Computed values

NiCuAl$_{2}$ intermetallic in P4/mmm, no. 123, biaxial ε$_{∥}$ = -1%, (001) plane by optB88-vdW -> D(E) averaged from about 0.2 eV below to about 0.2 eV above E$_{F}$ 0.230 states/eV per atom, average Fermi velocity 9.097 10⁵ m/s, E(ε) − E(0) 1.073 meV per atom, mean in-plane normal stress in the tension-positive convention -1.372 GPa
GeTe in P6$_{3}$/mmc, no. 194 by PET-MAD-S 1.6 (machine-learned potential) -> single-crystal elastic constant C44 59.73 GPa, ν$_{VRH}$ 0.189, aggregate compressional wave velocity V$_{P}$ 3.980 km s⁻¹, polycrystalline shear wave velocity 2.465 km s⁻¹, Debye temperature from elastic wave velocities 269.8 K [experimental value: GeTe (R3m): Poisson's ratio 0.27 (resonant ultrasound spectroscopy at room temperature), longitudinal speed of sound 3.3 km/s (polycrystal, resonant ultrasound spectroscopy); GeTe (rhombohedral, R3m): transverse speed of sound 1.959 km/s (ceramic, 300 K, ultrasonic flaw detector); GeTe (trigonal, distorted NaCl, R3m): Debye temperature 205 K (calorimetric, three-dimensional Debye fit, 50 K to room temperature)]
LaRu$_{3}$Ni$_{2}$ intermetallic in P6/mmm, no. 191 by MACE-MPA-0 (machine-learned potential) -> E$_{form}$ -0.01 eV per atom
Ti$_{2}$WRu$_{4}$Co intermetallic in C2/m, no. 12 by PET-OMat-S (machine-learned potential) -> bulk modulus B$_{0}$ 226 GPa